First-principles data

trigonal CaAs₂O₆ (P-31m) was studied in GW (G₀W₀@r2SCAN), where its calculated smallest direct gap equals 6.872 eV.
rhombohedral strontium lanthanum tantalum selenide (Sr₂LaTaSe₆) (R-3) was studied in HSE06, where its calculated smallest direct gap equals 1.468 eV.
monoclinic copper tin gallium oxide (CuSn₂GaO₄) (C2/m) (+3% uniaxial strain along [001], other dimensions held) was studied in HSE12s, where its calculated smallest direct gap equals 2.532 eV, its ΔE vs. the undeformed cell equals 7.720 meV per atom and its axial stress under uniaxial loading (tensile positive) equals 5.587 GPa.
monoclinic titanium mercury chloride (Ti₂HgCl₄) (C2/m) (at 0.5 GPa) was studied in HSE06+D3(BJ), where its calculated smallest direct gap equals 0.910 eV.
Within HSE06+D3(BJ), monoclinic sulfurous dichloride (SOCl₂) (P2₁/m) is found to have a calculated smallest direct gap of 4.967 eV, a hole effective mass mh* harmonically averaged over directions of 2.750 m₀, a VRH shear modulus G of 3.98 GPa, a Young's modulus E in the Hill approximation of 9.98 GPa and a Poisson's ratio (Voigt–Reuss–Hill average) of 0.256.
monoclinic bismuth tribromide (BiBr₃) (C2/m) (+0.5% biaxial strain in the (001) plane) was studied in HISS, where its calculated smallest direct gap equals 3.738 eV.
Within r2SCAN0, tetragonal calcium mercury phosphide (Ca₂HgP₂) (I4/mmm) is found to have a calculated smallest direct gap of 2.381 eV.
Within HSE06, tetragonal NaCuHgSiS₄ (I-4) is found to have a calculated smallest direct gap of 1.957 eV and a hole effective mass mh* harmonically averaged over directions of 1.526 m₀.
Within r²SCAN, La3CuSnSe7 (P63) (-3% uniaxial strain along [11-20]) is found to have a calculated smallest direct gap of 1.480 eV.
monoclinic scandium vanadate (ScVO₄) (P2/c) was studied in r2SCANh, where its calculated smallest direct gap equals 3.258 eV. When ScVO4 (I41/amd) is measured, the optical gap is 3.49 eV (77 K, lowest band of the luminescence excitation spectrum).
rhombohedral Ca₂CdSeO₆ (R-3) was studied in B1WC, where its calculated smallest direct gap equals 3.433 eV.
Within HSE06, monoclinic ordered In₀.₅Al₀.₂₅Ga₀.₂₅S (Cm) (+1% biaxial strain in the (010) plane, other dimensions held) is found to have a calculated smallest direct gap of 2.184 eV.
Cs2NaGaBr6 (Fm-3m) was studied in TM, where its calculated smallest direct gap equals 1.773 eV.
trigonal lithium hexafluorostannate (Li₂SnF₆) (P-31m) was studied in DD-r2SCANH, where its calculated smallest direct gap equals 11.62 eV.
cubic Pb₆SiO₈ (F-43m) was studied in HSE06, where its calculated smallest direct gap equals 3.478 eV and its median of the energy distribution of optical transitions equals 6.803 eV.
In2AlN3 (I-4m2) (+1.5% biaxial strain in the (001) plane) was studied in GW (G₀W₀@r2SCAN), where its calculated smallest direct gap equals 1.401 eV.